reidite (ZrSiO4), at 8 GPa | HSE06 | cell volume per atom 9.5 Å³/atom; vs lab value: ZrSiO4 (I41/a) at ambient pressure: volume 9.81 Å³/atom (diffraction)
triclinic MgAs4O8 (space group P-1, No. 2) | rev-vdW-DF2 | cell volume per atom 13.7 Å³/atom
orthorhombic C6H6N2O2 (space group Pna2_1, No. 33), at 4 GPa | r²SCAN+D3(BJ)-ATM (remark: doubtful: the cell isn't fully relaxed) | cell volume per atom 7.8 Å³/atom; vs lab value: C6H6N2O2 (Pna21) at ambient pressure: volume 9.22 Å³/atom (100 K, diffraction)
NbAu5 (space group Cmmm) | HSE06 | cell volume per atom 17.6 Å³/atom